First-principles data

Ba3ScPo2Se3 in P63/mcm by r²SCAN+rVV10 → net spin moment 0.00 μ_B/atom
hexagonal CuNdO2 in No. 194 by PBEsol, of the electrons alone, at long wavelengths → refractive index n 2.251, double refraction 0.120
tetragonal Zr2ScSi4Te2 in No. 139, (001)-oriented surface by r²SCAN → workfunction 4.80 eV
hexagonal CuLa3GeS7 in No. 173 by r²SCAN → volume 22.9 Å³ per atom [expt.: volume 22.41 Å³/atom (296 K, diffraction)]
rhombohedral GaNa3F6 in No. 146 by r²SCAN → volume 12.5 Å³ per atom
cubic OsZr in No. 221 by GGA-PBE → volume 17.7 Å³ per atom [expt.: volume 17.37 Å³/atom (diffraction)]
orthorhombic AuCa4Si3 in No. 38 by r²SCAN → formation energy from the elements -0.65 eV/atom
cubic Tl3SbO3 in No. 198 by HSE06 → calculated band gap Eg 2.36 eV